Calculated properties

Crystal	Space group	System	observed	Functional	Remark	Result
ferroselite (iron diselenide)	-	under uniaxial strain of +1.5% in the [001] direction	unstrained FeSe2 (Pnnm): volume = 16.48 Å³/atom (50 K, diffraction)	GGA-PBE	doubtful	cell volume per atom 16.9 Å³ per atom
ScInN2	R-3m	+1.6% biaxial strain in the (0001) plane	-	PW91	-	cell volume per atom 12.7 Å³ per atom
ordered Mg<sub>2</sub>Sn<sub>0.5</sub>Si<sub>0.5</sub>O<sub>4</sub>	P3m1	at the lattice parameters of Mg<sub>4</sub>GeSiO<sub>8</sub>	-	GGA-PBEsol	-	conduction-band effective mass 0.43 m_e
Hf1 S1 Se1	P3m1	-3.6% biaxial strain in (0001), no Poisson relaxation	-	MACE-MPA-0+D3(BJ) (machine-learned potential)	-	min. optical phonon freq. at Γ (imag. as negative) 137.9 cm-1
gallium telluride	-	nanosheet, ε<sub>biax</sub> = +6% in plane	-	GGA-PBEsol	-	conduction band minimum below the vacuum level 4.54 eV
Al2 Ga1 P3	Cmc2<sub>1</sub>	Cmc21 site ordering, fraction of unlike pairs = 33%	-	MACE-MPA-0 (machine-learned potential)	-	cell volume per atom 20.9 Å³ per atom
C1 Re2 Sc1 Si1	Cmcm	-	-	rSCAN	-	cell volume per atom 14.9 Å³ per atom
Cr1 O6 Te1	P4mm	at 10 GPa	-	GGA-PBEsol	-	cell volume per atom 12.2 Å³ per atom